m-zirconia, Ag_Zr center, 1 in 8 / HSE06 hybrid DFT / computed widest DOS gap near the Fermi level E_F: 3.128 eV / computed highest occupied to lowest unoccupied eigenvalue gap: 1.658 eV / net spin magnetic moment per cell: 1 μB / largest on-site spin moment: 0.319 μB; vs experiment: undoped ZrO2 (P21/c): band gap = 5.5 eV
NiCu2Al (space group I-4m2), (100) slab, 7.2 Å film / HSE06 hybrid DFT / workfunction: 4.4 eV
α-copper(II) orthovanadate, Si_V center, 1 in 4 / r2SCAN meta-GGA / largest on-site spin moment: 0.695 μB
In4Al2N3AsP2 (space group R3) / r2SCAN meta-GGA / V/N: 19 A^3/atom
Mn2Fe2Co (space group R3m), (11-20) surface, 6.1 Å film / SevenNet-l3i5 (machine-learned potential) / surface energy: 2.4 J/m²
FeCoPtNi (space group R3m), (11-20) slab, 3.9 Å film / r2SCAN meta-GGA / density of states within about 0.2 eV of the Fermi energy: 0.760 states/eV per atom / spin polarization near the Fermi level: -56.33 % / largest on-site spin moment: 3.242 μB
Ga5AlN6 (space group C222) / DD-r2SCANH / computed widest DOS gap near the Fermi level E_F: 3.989 eV / computed highest occupied to lowest unoccupied eigenvalue gap: 3.989 eV
Nb14PtSn (space group Cmmm), Sn_Nb^0 center (site 5 of 6), 32-atom cell / r2SCAN meta-GGA / density of states within about 0.4 eV of the Fermi energy: 0.882 states/eV per atom
Ru5AuGa6 (space group Immm), V_Ru^0 center (site 1 of 3), 24-atom cell / r2SCAN meta-GGA / density of states within about 0.4 eV of the Fermi energy: 0.412 states/eV per atom
Fr2AsCl5 (space group I4mm), V_Fr^0 center, 32-atom cell / r2SCAN meta-GGA / average nearest-neighbor outward relaxation at the defect site: 0.056 Å / greatest distance moved by any host atom: 0.157 Å
Al5P2Sb3 (space group I-4m2), O_P center, 1 in 10 / DFT (PBEsol) (remark: doubtful: the result may have an error that comes from the set-up or the analysis) / largest on-site spin moment: 0.112 μB
Rb2NiBr5 (space group I4mm), (100) slab, 11.1 Å film / r2SCAN+rVV10 / largest on-site spin moment: 0.962 μB
In5NP2As2 (space group Cm), (010) slab, 6.1 Å film / r2SCAN meta-GGA / surface energy: 0.7 J/m²
Li2CaHfF8 (space group I-4), neutral F vacancy (next to 1 Li), 24-atom cell, from the pure elements / SevenNet-0 (machine-learned potential) / defect formation energy: 6.2 eV
In2Ga3PSb4 (space group Cm), neutral Sb vacancy (next to 3 Ga and 1 In), 30-atom cell, from the pure elements / SCAN+rVV10 (remark: doubtful: it includes the strain energy of another functional's geometry) / defect formation energy: 2.2 eV
SO3 (sulfur trioxide) (space group P21/c) / r2SCAN+rVV10 / lattice constant b: 4.020 Å; vs experiment: a = 6.2, b = 4.06, c = 9.31 Å (X-ray diffraction, on the paper's own axes)
Ca4Pd2N (space group I4/mmm), P substituting for N, 1 in 5 / optPBE-vdW / density of states within about 0.4 eV of the Fermi energy: 0.447 states/eV per atom
In2PbCl2Br2 (space group P-1), Sn_Pb center, 1 in 5 / rVV10 / a-axis lattice constant: 4.308 Å / lattice constant b: 7.339 Å / unit-cell edge length c: 8.317 Å / avg. dopant–NN distance (6 neighbors): 2.911 Å / change in cell volume per atom: -0.653 %
CaZnO2 (space group P3121), (10-10) slab, 11.0 Å film / EV93 / electron affinity χ: 2.1 eV
Al2SiTe (space group I-42d), (110) surface, 6.3 Å film / optB88-vdW (remark: doubtful: the gap is so narrow that the bands may be crossed or inverted) / computed lowest direct bandgap: 0.106 eV
TiAl2 (space group Pmmn), (010) slab, 5.6 Å film / DFT-LDA / density of states within about 0.2 eV of the Fermi energy: 0.975 states/eV per atom
CaAuAs, (11-20) film, about 11 Å thick (on the ordered crystal's own axes) / rev-vdW-DF2 / density of states within about 0.2 eV of the Fermi energy: 0.313 states/eV per atom
CaRuBN (space group P4/nmm), Ir substituting for Ru, 12.5% Ir / r2SCAN meta-GGA / density of states within about 0.4 eV of the Fermi energy: 0.457 states/eV per atom
CdHgTe2 (space group Pnma), (001) surface, 18.0 Å film / HSE06 hybrid DFT / electron affinity χ: 3.8 eV